DFT results

compound & space group & theory & remark & formation energy [eV per atom] & observed \\
\hline
MoTi & Cmmm & PET-OMat-S (machine-learned potential) & - & -0.08 & - \\
CaF$_{4}$Pb & P4/nmm & LAK & doubtful: it includes the strain energy of another functional's geometry & -3.37 & - \\
CoO$_{8}$RbW$_{2}$ & C2/m & PBE+U & - & -1.95 & - \\
LaAlGe & I41md & PET-MAD-S 1.6 (machine-learned potential) & - & -0.78 & - \\
HgZnS2 & P3m1 & DFT (LDA) & - & -0.53 & - \\
CdF2 & P42/mnm & DFT-r2SCAN & - & -2.44 & CdF2 (Fm-3m): formation enthalpy -700 kJ/mol (298 K, thermochemical tables) \\
AlIn2GaO6 & R3 & vdW-DF & - & -2.01 & - \\
F$_{6}$IK$_{2}$Pb & Fm-3m & DFT (LDA) & doubtful: it includes the strain energy of another functional's geometry & -2.04 & - \\
CaMoO$_{6}$Ti & P312 & AM05 & doubtful: it includes the strain energy of another functional's geometry & -2.62 & - \\
D88 Si$_{3}$Zr$_{5}$ & - & PET-MAD-S 1.6 (machine-learned potential) & - & -0.88 & formation enthalpy -146.7 kcal/mol, or -0.7952 eV/atom (298 K) \\
BaAl2PbO6 & R32 & DFT-PBE & - & -2.13 & - \\
In4GaN2As3 & R3m & DFT-PBEsol & - & 0.13 & - \\
LaMgO$_{4}$Y & I4mm & DFT-PBEsol & - & -3.24 & - \\
Ge$_{6}$Si$_{5}$Zr & C2 & PET-OMAD-S (machine-learned potential) & - & 0.15 & - \\
MnNiTe$_{4}$Zn$_{2}$ & Pmm2 & DFT-PBE & doubtful & -0.23 & - \\
AlAs$_{2}$B$_{3}$N$_{2}$ & Cm & DFT-r2SCAN & - & -0.26 & - \\
CdO$_{3}$Ti & Pnma & DFT-PBEsol & - & -2.30 & CdO3Ti (hexagonal, R-3): formation enthalpy -1186.6 kJ/mol (298 K) \\
ThRu3Si2 & P6/mmm & LAK & doubtful: it includes the strain energy of another functional's geometry & -0.78 & - \\
GeHgS$_{2}$ & P-6m2 & rev-vdW-DF2 & doubtful: the cell's symmetry or starting geometry may have kept it from a lower structure & 0.01 & - \\
PbHgO2 & Pmma & DFT-PBE & - & -0.53 & - \\
Li$_{2}$O$_{8}$SeV$_{3}$ & R-3m & PBE+U & - & -2.20 & - \\
GeInSe$_{4}$Y & I-4m2 & DFT-PBEsol & - & -0.81 & - \\
BaO$_{6}$SrV$_{2}$ & Fm-3m & DFT-PBEsol & - & -2.84 & - \\
Al$_{5}$InN$_{5}$Sb & P3m1 & r2SCAN+rVV10 & doubtful: it includes the strain energy of another functional's geometry & -1.07 & - \\
PtS$_{2}$Se$_{2}$Ti & P2/m & rev-vdW-DF2 & doubtful: it includes the strain energy of another functional's geometry & -0.79 & - \\
ClN$_{2}$P & P3m1 & MACE-MPA-0 (machine-learned potential) & doubtful: it includes the strain energy of another functional's geometry & 0.83 & - \\
In$_{2}$SeTe & Cm & DFT (LDA) & doubtful: it includes the strain energy of another functional's geometry & -0.36 & - \\
CGeOSr & R3m & DFT-PBE & - & 0.19 & - \\
Nd2NiRuO6 & P21/c & PBE+U & - & -2.61 & - \\
As$_{3}$Ga$_{2}$In$_{4}$N$_{3}$ & Cm & DFT-PBEsol & - & 0.01 & - \\
Dy6MnSi2S14 & P3 & DFT-PBE & - & -1.89 & - \\
MoN$_{2}$Ti & P6$_{3}$/mmc & SevenNet-l3i5 (machine-learned potential) & - & -0.95 & - \\